Simulation summary

- Ba2OBr2 (space group Ibam): r2SCAN formation energy -2.73 eV/atom
- Re2Sc (space group P63/mmc): PBE formation energy -0.34 eV/atom
- Fe2O3 (space group C2/c): r2SCAN+U volume 10.6 Å³/atom [observed: Fe2O3 (R-3c): volume 10.06 Å³/atom (diffraction)]
- AgCoP2Se6 (space group P2/c): r2SCAN+rVV10 volume 22.3 Å³/atom
- Mn2Mg5O7 (space group I4/mmm): r2SCAN calculated band gap 2.27 eV
- V3Ba2Na2F12 (space group R3): r2SCAN+U density 3.86 g/cm³
- InNiCl3 (space group I4/mcm): r2SCAN+U+rVV10 formation energy -0.95 eV/atom
- NaAlThO4 (space group I4mm): HSE06 calculated band gap 4.49 eV
- rock-salt MnTe (space group Fm-3m): r2SCAN+rVV10 density 6.24 g/cm³, energy above competing phases 57 meV/atom, cohesive energy 3.49 eV/atom [observed: MnTe (P63/mmc): cohesive energy 585 kJ/mol (heats of formation); MnTe (hexagonal, P63/mmc): density 6 g/cm³ (298 K)]
- CoO (space group P63/mmc): r2SCAN+U volume 9.7 Å³/atom [observed: CoO (Fm-3m): volume 9.68 Å³/atom (diffraction)]
- Sr3LaCo2Fe2O12 (space group R3): r2SCAN+U volume 11.3 Å³/atom
- Na3La2YGe3 (space group Amm2): HSE06 calculated band gap 0.00 eV
- Ag2TeI6 (space group C2): r2SCAN formation energy -0.20 eV/atom
- CaLiP (space group Pnma): r2SCANh calculated band gap 2.36 eV
- YCa2F7 (space group I4/mmm): r2SCAN+rVV10 calculated band gap 5.89 eV
- Mn2OSe (space group P4/mmm): r2SCAN+rVV10 formation energy -1.35 eV/atom